First-principles data

| Crystal | Space group | Case | experiment | Theory | Remark | Calculated band gap [eV] |
|---|---|---|---|---|---|---|
| open-framework silicon (Si24) | - | - | band gap 1.35 eV (Si24, quasi-direct) | DFT-HSE06 | - | 1.08 |
| CsRbIn2I6 | Cm | - | - | DFT-HSE06 | - | 3.11 |
| orthorhombic copper germanate | - | (001)-plane biaxial strain: -1% | unstrained CuGeO3 (orthorhombic chain germanate, Pmma): band gap 3.5 eV (optical absorption) | HSE06+D3(BJ) | not the ground state | 3.41 |
| YNaSeTe | I2$_1$2$_1$2$_1$ | (001)-plane biaxial strain: -0.8% | - | DFT-HSE06 | - | 3.16 |
| gallium arsenide | - | shear strain of +2.25% between the [001] and [110] directions | unstrained GaAs (F-43m): band gap 1.42 eV (298 K, direct) | AM05 | - | 0.28 |
| zinc nitride ZnN$_6$ | C2 | (001)-plane biaxial strain: -1.6% | - | MS1 | - | 3.86 |
| strontium metatantalate | C2/m | - | SrTa2O6 (phase not stated): band gap 4.4 eV (powder) | DFT-HSE06 | - | 5.81 |
| stannite Cu2ZnGeSe4 | I-42m | -1.2% uniaxial strain along [100] | unstrained Cu2ZnGeSe4 (phase not stated): band gap 1.6 eV (direct) | PBEsol0 | - | 1.55 |
| strontium carbide | C2/m | constrained to the CaC$_2$ lattice | - | evGW0@PBEsol | - | 3.56 |
| MgCd2ZnO4 | Amm2 | - | - | DD-PBE0 | - | 2.24 |
| B2 cobalt aluminide | Pm-3m | - | band gap 0 eV (metallic, no gap) | GW (G0W0 from PBEsol) | - | 0.00 |
| Nb-Ta-Mo compound Nb$_4$Ta$_3$Mo$_2$ | P-3m1 | - | - | TM | - | 0.00 |
| calcium lanthanum nickel silicide CaLaNi$_2$Si$_4$ | Amm2 | (100)-plane biaxial strain: +1% | - | DFT-r2SCAN | - | 0.00 |
| Ta-Mo compound Ta$_7$Mo | Cmmm | - | - | WC | - | 0.00 |
| V$_3$NbTa$_2$AsP$_5$ | Cm | - | - | vdW-DF3-opt2 | - | 0.00 |
| TiHfSb | I4/mmm | on the lattice of TiTaSb | - | DFT-HSE06 | - | 0.00 |